Simulation summary

## ZnAs2 in #98
PBEsol results
energy relative to the P-3m1 structure: -144.5 meV/atom

## SrPtH4 in #71, +2.25% shear strain between [001] and [100]
HISS results
calculated smallest direct gap: 3.316 eV
hole mass (harmonic mean over directions): 0.572 m_e
energy relative to the unstrained cell: 0.223 meV/atom
shear stress: 0.258 GPa

## ZrTiO4 in P2/c, -3% biaxial strain in the (010) plane
SevenNet-l3i5 (machine-learned potential) results
volume: 10.8 Å³/atom

## MnCoZn2 in #139, at 3 GPa
PBEsol results
calculated band gap: 0.00 eV

## Ba2RuFeO6 in #225, +0.75% uniaxial strain along [111]
HSE06 results
net magnetic moment: 0.80 μB/atom

## BaSr2Ti3O9 in #164, +1.6% uniaxial strain along [11-20]
SevenNet-0 (machine-learned potential) results
volume: 12.7 Å³/atom

## SiC in #164
r2SCAN results
remark: without LO-TO splitting
highest zone-center phonon frequency: 928 cm-1
measured: SiC (3C (zinc blende), F-43m): highest zone-centre phonon 797.5 cm⁻¹ (292 K, FTIR reflectance)

## Sr2ZnBN3 in #123
optB88-vdW results
density of states within about 0.2 eV of the Fermi level: 0.094 states/eV per atom